DFT results

[DFT (LDA)] VSiC2 (space group R3m), (11-20) surface, 6.2 Å film (remark: doubtful: it includes the strain energy of another functional's geometry): surface energy = 2.6 J/m²
[SCAN] Sn3GeO8 (space group No. 47), point defect Bi_Sn (site 1 of 3), 1-in-6 replacement (remark: doubtful: it includes the strain energy of another functional's geometry): energy of substitution = 3.7 eV
[PBE+D3(BJ)] purple plague (AuAl2) (space group No. 225), point defect Al_i^0, 24 atoms/cell: near-Fermi-level density of states (DOS, window half-width ≈ 0.4 eV) = 0.243 states/eV per atom
[DFT-r2SCAN] GaAlN2(11-20) (space group No. 156), 9.5 Å thin film: surface energy = 2.2 J/m²
[DFT-PBE] Co3Ag3Sb2 (space group No. 99): near-Fermi-level density of states (DOS, window half-width ≈ 0.4 eV) = 0.866 states/eV per atom, spin polarization P close to the Fermi level = -46.84 %, largest single-site spin moment (m_max) = 1.589 Bohr magnetons
[DFT-PBEsol] Mg2SiGeO6 (space group No. 146): calculated energy gap = 4.2 eV
[optB88-vdW] LiIr3 (space group Imm2), (100) surface, 5.3 Å film (remark: doubtful: it includes the strain energy of another functional's geometry): surface energy = 3.1 J/m²
[AM05] SrCaN(110) (space group No. 10), 6.3 Å thin film (remark: doubtful: it includes the strain energy of another functional's geometry): surface energy = 0.7 J/m²
[HSE03] Bi2OS2, 2D form: calculated widest gap in the density of states around E_F = 1.282 eV, calculated HOMO-LUMO gap = 1.282 eV
[HSE06@PBE] Pb2Be2MgS5(100) (space group No. 12), 19.3 Å thin film: calculated E_g^dir = 1.825 eV
[DFT-PBE] cubic Ti2C, point defect O_i^0, 24 atoms/cell: near-Fermi-level density of states (DOS, window half-width ≈ 0.4 eV) = 0.521 states/eV per atom
[DFT-PBEsol] CoAl (space group No. 166): mean atomic volume = 12 Å³ per atom
[DFT-PBE] Ti3Co2NiSiGe2 (space group Pm): near-Fermi-level density of states (DOS, window half-width ≈ 0.4 eV) = 0.795 states/eV per atom, ΔH_mix relative to Ti3Co2NiSi3 (Amm2) and Ti3Co2NiGe3 (Amm2) = 2.630 meV/atom
[DFT (LDA)] hexagonal close-packed Zr, point defect N_i^0, 36-atom supercell, referenced to the pure elements (remark: doubtful: it includes the strain energy of another functional's geometry): E_f = -4.8 eV
[HSE06@PBE] MgCdS2(11-20) (space group No. 166), 15.2 Å thin film: VBM depth below vacuum = 5.8 eV
[revPBE] TiSi (space group No. 65) (remark: doubtful: it includes the strain energy of another functional's geometry): formation energy per atom = -0.5 eV atom⁻¹ [expt.: TiSi (Pnma): formation enthalpy -143 kJ/mol (mass spectrometry)]
[PET-MAD-S 1.6+D3(BJ) (machine-learned potential)] Ga5As4Sb (space group R3m): C44 = 34.59 GPa
[B3LYP] Rb2Pd3Se4 (space group No. 70): calculated widest gap in the density of states around E_F = 2.232 eV, calculated HOMO-LUMO gap = 2.232 eV
[PET-OMat-S (machine-learned potential)] Hf4Zr3IrSi8 (space group No. 6): bulk elastic modulus = 149 GPa
[DFT-PBEsol] monoclinic InGaO3(100) (space group No. 12), 6.3 Å thin film: E_vac − E_CBM = 4.9 eV
[rigid-ion Morse (force field)] ZrTiGe2O8 (space group No. 71): Voigt–Reuss–Hill shear modulus = 135.0 GPa, Hill-averaged Young's modulus = 345.8 GPa, ΔH_mix relative to TiGeO4 (Cmmm) and ZrGeO4 (Cmmm) = 13.37 meV/atom
[DFT-r2SCAN] Hf2TiVN4 (space group No. 10), point defect Sn_V, 1-in-4 replacement (remark: doubtful: it includes the strain energy of another functional's geometry): energy of substitution = 5.9 eV
[DFT-PBEsol] Na2GaAlO4 (space group No. 7), point defect V_O^0 (site 4 of 4), 32-atom supercell, referenced to the pure elements: E_f = 4.4 eV
[DFT-PBE] SnSiO4 (space group I41/amd) (remark: doubtful): length of lattice vector a = 6.569 Å